Task: estimate the DFT-PBEsol result for scandium tin nitride (Sc3SnN2) (P6_3/mmc, No. 194).
Answer: density of states within about 0.4 eV of the Fermi level 0.257 states/eV per atom

Q: What does DFT-r2SCAN give for the (100) surface of MgMo2Si2 (P4/mbm) (9.9 Å film)?
A: The mean distance to the nearest neighbour is 2.490 Å, the distance between the film's outermost nuclei is 8.493 Å and the shortest distance between two atoms is 2.414 Å.

Task: estimate the PBEsol+DMFT result for Rh substituting for Si in β-Si3N4 (P63/m) (1 in 18).
Answer: largest lasting moment of a d shell in the paramagnet 0.598 μB and largest instantaneous moment of a d shell 1.358 μB

Q: What does r²SCAN+SOC give for intermetallic Co2FeAl (Fm-3m, No. 225)?
A: The density of states within about 0.4 eV of the Fermi level is 0.360 states/eV per atom, the largest spin moment on one atom is 2.907 μB and the largest orbital moment on one atom, in size is 0.039 μB.
When CoFe0.5Al0.5 (Pm-3m) is measured, the ordered moment is 2.68 μB (film, 10 nm, for Fe, 300 K, XMCD sum rules).

Q: What does MACE-MPA-0 (machine-learned potential) give for Sn5GeSi6C4 (Fmm2) (remark: doubtful: it relaxed to a cell whose proportions differ from the given one's by over 8%)?
A: The longitudinal speed of sound in a polycrystal is 5.050 km/s, the transverse speed of sound in a polycrystal is 2.340 km/s and the elastic Debye temperature is 295.4 K.

Q: What does DFT-PBEsol give for the (110) surface of NaTl2AlF6 (Fm-3m) (8.8 Å film)?
A: The electron affinity is 2.8 eV.

Task: estimate the r²SCAN+SOC result for a neutral Sb vacancy in Ti5GaSb2 (I4/mcm) (32-atom cell, from the pure elements) (remark: doubtful: it includes the strain energy of another functional's geometry).
Answer: defect formation energy 4.0 eV

Task: estimate the DFT-PBEsol result for the Si_{Ga} defect in niobium gallium antimonide (Nb5GaSb2) (C2/c, No. 15) (1-in-4 replacement).
Answer: lattice constant a 11.70 Å, lattice constant b 10.49 Å, lattice constant c 5.171 Å, mean distance from the doped site to its 10 nearest neighbours 2.687 Å and change in volume per atom -0.346 %